Calculated properties

According to PET-OMat-S (machine-learned potential), MoSiC2 (P63mc) has a lowest optical-branch frequency at the BZ center (negative for an imaginary mode) of 71.79 cm⁻¹.
According to DFT-PBEsol, fcc La (+2% biaxial strain in the (001) plane, other dimensions held) has a mean NN distance of 3.648 angstrom, a shortest bond length from La to its first coordination sphere of 3.648 angstrom and a largest La–ligand distance in the first coordination shell of 3.684 angstrom.
According to PET-OMAD-S (machine-learned potential), rock-salt LiBr (Fm-3m) (at 15 GPa) has a bulk modulus B0 of 72 GPa. Measurements on LiBr (Fm-3m) at ambient pressure find a bulk modulus of 26.3 GPa (4.2 K).
At the DFT-r2SCAN level, rock-salt HfC (Fm-3m) (+1% biaxial strain in the (110) plane) shows an electronic density of states near the Fermi level (within about 0.2 eV) of 0.123 states/eV per atom, a direction-averaged ωp of 3.667 eV, a ⟨ρλ⟩ (orientational average) of 28.13 10⁻¹⁶ Ω m², a ΔE vs. the undeformed cell of 4.359 meV/atom and an average in-plane normal stress (+ tensile, − compressive) of 5.477 GPa.
At the r2SCAN+D3(BJ)-ATM+SOC level, Au5Ag (R32) shows a theoretical Eg of 0.00 eV.
At the DFT-PBEsol level, AlBP2 (P-4m2) (-1.5% biaxial strain in the (110) plane) shows a cell parameter a of 3.466 angstrom, a lattice constant c of 5.136 angstrom, a calculated density of 2.686 g/cc, a mean NN distance of 2.098 angstrom, a shortest bond length from Al to its first coordination sphere of 2.296 angstrom and a largest Al–ligand distance in the first coordination shell of 2.296 angstrom.
At the DFT-r2SCAN level, Ag2CuIn (P-6m2) shows a volume per atom of 17.5 Å³/atom.
At the DFT-PBEsol level, MoB (P-6m2) (on the lattice of MoC) shows an electronic density of states near the Fermi level (within about 0.2 eV) of 0.813 states/eV per atom and a mean Fermi velocity ⟨vF⟩ of 4.638 10⁵ m/s.
At the PET-OMAD-S (machine-learned potential) level, zinc-blende BeS shows a bulk modulus B0 of 93 GPa. Experiment gives it a bulk modulus of 105 GPa.
According to DFT-PBEsol, cubic GaSb has an arithmetic mean of the Voigt and Reuss shear moduli of 30.54 GPa, a polycrystalline Young's modulus (Hill) of 76.49 GPa, a second-order elastic constant C11 of 80.20 GPa, a second-order elastic constant C12 of 37.06 GPa, a second-order elastic constant C44 of 38.57 GPa and a Poisson's ratio (Voigt–Reuss–Hill average) of 0.252. In the lab, it shows a shear modulus of 34.2 GPa (isotropic average of measured elastic constants), a Young's modulus of 85 GPa (polycrystal, 298 K), a C11 of 88.5 GPa (cubic, 298 K), a C12 of 40.4 GPa (ZnS type, single crystal, adiabatic), a C44 of 43.3 GPa (cubic, 298 K) and a Poisson's ratio of 0.31 (zincblende).
At the DFT-PBEsol level, BaCu2As2 (I4/mmm) shows an electronic density of states near the Fermi level (within about 0.2 eV) of 0.448 states/eV per atom.
According to HSE06@PBE, Na3As-type Rb3Sb has a theoretical Eg^dir of 0.805 eV. Experimentally, Rb3Sb (β, Fm-3m) has a band gap of 1.0 eV.
According to DFT-r2SCAN, Ti2CN (R-3m) has an E_f of -1.54 eV per atom.
According to DFT-PBEsol, HgBeS2 (R3m) has a bulk modulus B0 of 70 GPa.
According to DFT-r2SCAN, YLiGe (P63mc) has a calculated density of 4.657 g/cc, a mean NN distance of 2.713 angstrom, a cell parameter a of 4.382 angstrom, a lattice constant c of 7.226 angstrom and a mean Li-site bond distance (CN = 3) of 2.532 angstrom.
At the DFT-PBEsol level, TaGeSi (I4mm) shows an electron-phonon resistivity at 300 K of 10.0 μΩ-cm. Experiment gives TaGeSi (P6222) a resistivity of 60 μΩ cm (298 K).
At the DFT-PBEsol level, ScAlN2 (R-3m) (-0.8% biaxial strain in the (0001) plane) (remark: without LO-TO splitting) shows a top zone-centre optical mode of 691 cm⁻¹.
According to DFT-PBEsol, wurtzite MgO (P63mc) (remark: without LO-TO splitting) has a top zone-centre optical mode of 520 cm⁻¹. In experiments on MgO (rocksalt, Fm-3m), the highest zone-centre phonon is 396 cm⁻¹ (single crystal, 300 K, infrared spectroscopic ellipsometry).
At the DFT-r2SCAN level, A15 V3Ir (Pm-3n) shows an electronic density of states near the Fermi level (within about 0.2 eV) of 0.575 states/eV per atom.
According to DFT-PBEsol, ordered Ge0.25Si0.75 (R3m) has a bulk modulus B0 of 87 GPa.
At the DFT-PBEsol level, zinc-blende Si0.5Ge0.5 (-0.5% biaxial strain in the (001) plane) shows a calculated density of 3.964 g/cc, a mean NN distance of 2.393 angstrom, a shortest bond length from Ge to its first coordination sphere of 2.393 angstrom, a largest Ge–ligand distance in the first coordination shell of 2.393 angstrom and an εzz (z normal to the (001) plane) of 0.379 %.
At the DFT (LDA) level, zinc-blende GaP (-1.2% biaxial strain in the (001) plane) shows a theoretical Eg of 1.30 eV. As measured, unstrained GaP (cubic, F-43m) has a band gap of 2.26 eV (300 K).
At the DFT-PBEsol level, ordered In0.5Ga0.5N (R3m) shows a volume per atom of 13.4 Å³/atom.
According to SCAN, Ga2Ge (I4/mcm) has an electronic density of states near the Fermi level (within about 0.2 eV) of 0.364 states/eV per atom.
According to PET-OMAD-S (machine-learned potential), AgSn (P-3m1) has a lowest optical-branch frequency at the BZ center (negative for an imaginary mode) of 16.92 cm⁻¹.
According to PET-OMat-S+D3(BJ) (machine-learned potential), rock-salt BaS (+0.75% biaxial strain in the (111) plane) has a volume per atom of 32.8 Å³/atom. Experimentally, unstrained BaS (Fm-3m) has a volume of 32.58 Å³/atom (diffraction).
At the DFT-r2SCAN level, Hf2WCN2 (P3m1) (on the lattice of Nb2WCN2) shows an electronic density of states near the Fermi level (within about 0.2 eV) of 0.449 states/eV per atom, a direction-averaged ωp of 4.022 eV, a Drude plasma frequency for light polarized in the basal plane of 4.741 eV, a Drude plasma energy ħω_p along the c axis of 1.894 eV, a ⟨ρλ⟩ (orientational average) of 12.01 10⁻¹⁶ Ω m² and an in-plane ρλ product of 8.769 10⁻¹⁶ Ω m².
At the PW91 level, wurtzite ZnO (P63mc) (-1.5% biaxial strain in the (0001) plane, other dimensions held) shows a theoretical Eg of 0.77 eV. When unstrained ZnO (P63mc) is measured, the band gap is 3.2 eV (bulk).
According to DFT-PBEsol, rock-salt CsF (Fm-3m) (at 2 GPa) has a volume per atom of 24.8 Å³/atom. When CsF (Fm-3m) at ambient pressure is measured, the volume is 27.11 Å³/atom (diffraction).
At the r2SCAN+rVV10 level, Sc2InN3 (I4/mmm) (+0.75% biaxial strain in the (001) plane) shows a CBM effective mass of 0.34 m0.
According to AIREBO (force field), C (Fd-3m) (-0.8% biaxial strain in the (001) plane) has a volume per atom of 5.5 Å³/atom. In the lab, unstrained C (Fd-3m) shows a volume of 5.67 Å³/atom (323 K, diffraction).
According to r2SCAN+D3(BJ), NaCl-type MgTe has an E_f of -1.00 eV per atom. In experiments on MgTe (P63mc), the formation enthalpy is -208 kJ/mol, or -1.08 eV/atom (powder, tabulated experimental enthalpy).